{"compound": "GaCr3Te8", "space_group": "P-3m1", "method": "r2SCAN+rVV10", "average volume per atom [Å³ per atom]": 26.3}
{"compound": "orthorhombic SnZr2(101)", "space_group": "Pnma, orthorhombic", "method": "r²SCAN", "vacuum work function [eV]": 3.95}
{"compound": "monoclinic Mn11RhSe12", "space_group": "C2/m, monoclinic", "method": "r2SCANh", "average volume per atom [Å³ per atom]": 19.8}
{"compound": "ScZrAs2", "space_group": "R-3m", "method": "r²SCAN", "E_f [eV per atom]": -1.45}
{"compound": "rhombohedral BaNiO3", "space_group": "R-3m, rhombohedral", "method": "r2SCAN+U", "maximum atomic magnetic moment μ_max [Bohr magnetons]": 1.41, "μ0M [T]": 0.00, "magnitude of the spin polarization at the Fermi level [%]": 100, "energy of the lowest non-ferromagnetic order relative to the ferromagnetic state [meV per magnetic atom]": 6.3}
{"compound": "tetragonal ordered In0.5Al0.5Cl2", "space_group": "I41/a, tetragonal", "method": "r²SCAN", "total magnetic moment per atom [Bohr magnetons per atom]": 0.00}
{"compound": "tetragonal CuPt2Rh", "space_group": "P4/mmm, tetragonal", "method": "r²SCAN", "bulk modulus B0 [GPa]": 234}
{"compound": "orthorhombic O3SnSr", "space_group": "Pnma, orthorhombic", "method": "r²SCAN", "total magnetic moment per atom [Bohr magnetons per atom]": 0.00}
{"compound": "MgHg4S5", "space_group": "I-4m2", "method": "r2SCAN+rVV10", "elongation ratio of the Wulff shape": 1, "flatness of the crystal's equilibrium form": 1.45, "fraction of the Wulff shape covered by the predominant {hkl} family [%]": 37, "weighted surface energy of the Wulff shape [J m-2]": 0.41, "formation energy E_f of 5 nm NPs [eV per atom]": -0.398, "degree of sphericity of the equilibrium crystal habit": 0.88}
{"compound": "tetragonal Cd2Pd5Th(001)", "space_group": "I4/mmm, tetragonal", "method": "RPBE", "remark": "on the first side of (001), O next to Cd, H to Pd", "RPBE activation energy for H2O dissociation from the gas phase [eV]": 0.97, "RPBE activation energy for H2O* dissociation [eV]": 1.16, "H2O dissociation TS energy (RPBE) [eV]": 0.97, "E_ads(dissociated H2O, adjacent fragments, RPBE) [eV]": 0.33}
{"compound": "triclinic As8Hf4O27", "space_group": "P1, triclinic", "method": "r²SCAN", "average volume per atom [Å³ per atom]": 16.0}
{"compound": "monoclinic AgCd7Mg23O32Tl", "space_group": "Cm, monoclinic", "method": "r2SCANh", "total magnetic moment per atom [Bohr magnetons per atom]": 0.00}
{"compound": "rhombohedral Ca2Li2MgSn2Te6", "space_group": "R-3m, rhombohedral", "method": "r2SCAN+rVV10", "modulus of rigidity (G) [GPa]": 24, "Young's modulus E [GPa]": 60}
{"compound": "TlSe-type InTe2Tl", "method": "HSE06", "computed Eg^dir [eV]": 1.08, "computed SOC-corrected band gap [eV]": 0.84, "measured": "band gap = 0.86 eV (indirect)"}
{"compound": "alpha-MnO2", "method": "r2SCAN+U", "maximum atomic magnetic moment μ_max [Bohr magnetons]": 2.59, "μ0M [T]": 0.00, "energy of the lowest non-ferromagnetic order relative to the ferromagnetic state [meV per magnetic atom]": -21, "measured": "MnO2 (P42/mnm): ordered moment = 2.34 μB (for Mn)"}
{"compound": "tetragonal Al2BeN4Si(112)", "space_group": "I-4, tetragonal", "method": "r²SCAN", "surface energy per unit area [J m-2]": 2.99}
{"compound": "hexagonal Hf6OsSb2", "space_group": "P-62m, hexagonal", "method": "GGA-PBEsol", "density ρ [g/cm3]": 13.46, "energy relative to competing phases [meV atom⁻¹]": -10, "D(EF) [per eV per atom]": 0.69}
{"compound": "tetragonal BF5Ni", "space_group": "P4/n, tetragonal", "method": "r2SCAN+U+rVV10", "E_f [eV per atom]": -2.71}
{"compound": "orthorhombic GeMn4P(100)", "space_group": "Pnma, orthorhombic", "method": "r²SCAN", "vacuum work function [eV]": 3.82}
{"compound": "NiAs-type SbTi", "space_group": "P63/mmc, hexagonal", "method": "the RPA on the bulk modulus (on r2SCAN's orbitals)", "bulk modulus K calculated within the RPA [GPa]": 95}
{"compound": "tetragonal As2BaOs2", "space_group": "I4/mmm, tetragonal", "method": "r²SCAN", "total magnetic moment per atom [Bohr magnetons per atom]": 0.00}
{"compound": "monoclinic O7PbSm2Zr", "space_group": "P2/c, monoclinic", "system": "species: O2", "method": "r²SCAN", "ΔE for O2 release [eV per molecule]": 1.55, "mass of O2 liberated in step 1 per unit mass of starting material [%]": 1.2}
{"compound": "hexagonal Bi3LiO7Si(11-20)", "space_group": "P63, hexagonal", "method": "r²SCAN", "surface energy per unit area [J m-2]": 0.51}
{"compound": "triclinic CrF24V5", "space_group": "P-1, triclinic", "method": "PBE0", "remark": "the magnetic order is undecided", "total magnetic moment per atom [Bohr magnetons per atom]": 0.03}